Crystal  Space group  Case  Method  Result  measured
Rb4NbO4  C2/m  -  r²SCAN  mean density of states in a window of roughly ±0.2 eV centred on EF 0.568 states/eV per atom  -
Cs2BaMnBr6  P-3m1  -  r2SCAN+rVV10  net magnetic moment μ 0.5 μB per atom  -
Ti3ZrC2As2  P3m1  cell parameters taken from Ti3TaC2As2  HSE06  mean density of states in a window of roughly ±0.2 eV centred on EF 0.506 states/eV per atom  -
CuAu-ordered GaAlN2  P-4m2  at 6 GPa  PET-OMat-S (machine-learned potential)  volume per atom 11 Å^3/atom  -
CaPbO2S  P4mm  -  LAK  mean density of states in a window of roughly ±0.2 eV centred on EF 0.121 states/eV per atom  -
BaMgS2  Cmcm  -  HSE06  volume per atom 26 Å^3/atom  -
KCd2AlS4  I-42m  -  PBEsol  c33 30.63 GPa; c44 19.37 GPa; polycrystalline Poisson's ratio ν (Hill average) 0.363; longitudinal sound velocity vl (polycrystalline) 3.928 km/s; transverse sound velocity vt of the polycrystalline aggregate 1.821 km/s; θD from elastic constants 211.4 K  -
NbRh2Pt  P4/mmm  -  r²SCAN  volume per atom 15 Å^3/atom  -
delafossite CuAlO2  R-3m  +1.6% uniaxial strain along [11-20]  r²SCAN  lattice parameter a 2.849 Å; cell length c 16.91 Å; ρ 5.086 g cm⁻³; nearest-neighbor distance averaged over all atoms 1.869 Å; smallest first-neighbour distance of oxygen 1.860 Å; first-shell O bond distance (max.) 1.918 Å  unstrained CuAlO2 (R-3m): a = 2.858, c = 16.929 Å (powder X-ray diffraction); unstrained CuAlO2 (rhombohedral, R-3m): density 5.104 g/cm³ (X-ray)
MgIrZn2  P4/mmm  -  SevenNet-0 (machine-learned potential)  lowest zone-center optical phonon frequency (negative if imaginary) 109.2 1/cm  -
AlGa3C2O2  Fmm2  -  PBEsol  G_VRH 85.53 GPa; Young's modulus (Voigt–Reuss–Hill average) 215.3 GPa; Γ-point frequency of the computational cell's topmost phonon branch 765.8 1/cm; Al2CO–Ga2CO mixing energy (P-4m2 endmembers as reference) -9.287 meV atom⁻¹; polycrystalline Poisson's ratio ν (Hill average) 0.259; longitudinal sound velocity vl (polycrystalline) 7.175 km/s  -
YSi2  P6/mmm  +0.8% uniaxial strain along [0001]  HSE06  volume per atom 19 Å^3/atom  unstrained YSi2 (P6/mmm): volume 17.71 Å³/atom (diffraction)
SiSSe  Ima2  -  DD-RSH-CAM  calculated bandgap 3.9 eV  -
Cd2HgZnS4  R3m  +3% [1-100] uniaxial strain, lateral dimensions fixed  HSE06  calculated minimum vertical band gap 1.476 eV; strain energy per atom 6.152 meV atom⁻¹; tension-positive uniaxial stress 2.673 GPa  -
ZrAuAl  P6_3/mmc  +1.5% uniaxial deformation along [11-20]  r²SCAN  lattice parameter a 4.444 Å; cell length c 6.435 Å; ρ 9.439 g cm⁻³; nearest-neighbor distance averaged over all atoms 2.712 Å; smallest first-neighbour distance of gold 2.562 Å; first-shell Au bond distance (max.) 2.582 Å  -
MnPt8  I4/mmm  -  rev-vdW-DF2  net magnetic moment μ 0.5 μB per atom  -
CdScAsS  R3m  -  PET-MAD-S 1.6 (machine-learned potential)  lowest zone-center optical phonon frequency (negative if imaginary) 46.35 1/cm  -
Ta4Nb2V  Cmmm  -  BLYP  mean density of states in a window of roughly ±0.4 eV centred on EF 1.057 states/eV per atom  -
Ca2BiSb2  Immm  -  optB88-vdW  lowest zone-center optical phonon frequency (negative if imaginary) 47.71 1/cm  -
Li2Tl2SSe3  C2  -  MACE-MPA-0+D3(BJ) (machine-learned potential)  G_VRH 13.34 GPa; Young's modulus (Voigt–Reuss–Hill average) 35.38 GPa; Γ-point frequency of the computational cell's topmost phonon branch 413.8 1/cm; polycrystalline Poisson's ratio ν (Hill average) 0.326; longitudinal sound velocity vl (polycrystalline) 3.035 km/s; transverse sound velocity vt of the polycrystalline aggregate 1.541 km/s  -
LaO2  P-1  -  r2SCAN+SOC  mean density of states in a window of roughly ±0.2 eV centred on EF 0.768 states/eV per atom  -
B1 YN  -  [001]–[110] shear strain: +2.4%  M08-HX  calculated bandgap 3.3 eV  unstrained YN (Fm-3m): band gap 1.5 eV
AgCuNi2O4  P-6m2  -  PBEsol  ρ 6.897 g cm⁻³; nearest-neighbor distance averaged over all atoms 1.905 Å; lattice parameter a 2.900 Å; cell length c 11.66 Å; ⟨dNN⟩ (Ni site, 6-fold coordination) 1.935 Å  -
ZrTiSi2O8  Immm  cell parameters taken from ZrTiGe2O8  r²SCAN  nearest-neighbor distance averaged over all atoms 1.892 Å; ⟨dNN⟩ (Si site, 6-fold coordination) 1.876 Å  -